DFT results

* NiAuSn4 [P4/mmm]: DFT (r2SCAN) formation energy from the elements -0.06 eV atom⁻¹
* LiNa2VSe4 [I-42m]: DFT (r2SCAN) hole effective mass (harmonic mean over directions) 0.726 m_0
* HfTiSb [P-62m]: TPSS theoretical band-gap energy 0.00 eV
* Pb2Nd2ZnW2O12 [R-3]: LDA+U+SOC magnetization M 0.31 Bohr magnetons per atom
* CBr4N2S3 [Pna21], at 1 GPa: rVV10 V/N 22.4 Å^3/atom
* C5H10N10O2 [P-1]: HSE06+D3 unit cell dimension a 7.294 Å, lattice constant b 7.932 Å, c lattice constant 10.18 Å, volumetric mass density 1.434 g cm⁻³, ⟨d_NN⟩ 1.130 Å, minimum distance from H to its nearest neighbors 1.031 Å [expt.: a = 7.296, b = 7.97, c = 10.126 Å (single crystal, 100 K, single-crystal X-ray diffraction, on the paper's own axes)]
* Mg5CrNi2O8 [P4/mmm]: MS-B86bl magnetization M 0.45 Bohr magnetons per atom
* ScSb3Se4Te2 [Cm]: HSE06+D3 theoretical band-gap energy 0.96 eV
* L12 Ni3Sn [Pm-3m], -1.2% uniaxial strain along [001]: hybrid DFT (HSE06) (remark: doubtful: the average over energy may be far from the value at the Fermi level itself, and can even change the other way) DOS near E_F (about ±0.2 eV) 0.359 states/eV per atom
* Co3CuAl3 [R3m], +3% uniaxial strain along [0001]: DFT (r2SCAN) (remark: doubtful) ΔE vs. the undeformed cell 7.422 meV per atom, σ_uniaxial (tensile > 0) 6.323 GPa
* MnFe8Ru3Pd4 [P4mm]: DFT-PBEsol (remark: doubtful) formation energy from the elements 0.08 eV atom⁻¹
* Nb6Ga2C [I4/mmm]: optPBE-vdW theoretical band-gap energy 0.00 eV
* ZnCoC4N4Se4 [I-4]: DFT (r2SCAN) hole effective mass (harmonic mean over directions) 1.626 m_0, largest single-site spin moment (m_max) 2.550 Bohr magnetons
* CsVCl6 [R-3m]: HISS elastic stiffness c33 17.30 GPa, elastic stiffness c44 0.37 GPa, VRH Poisson's ratio 0.377
* MnPd2Al4 [R-3m], on the lattice of MnNi2Al4: hybrid DFT (HSE06) magnetization M 0.49 Bohr magnetons per atom
* Hg2Zn2S3Te [R3m], +0.5% biaxial strain in the (11-20) plane: DFT-PBEsol theoretical band-gap energy 0.00 eV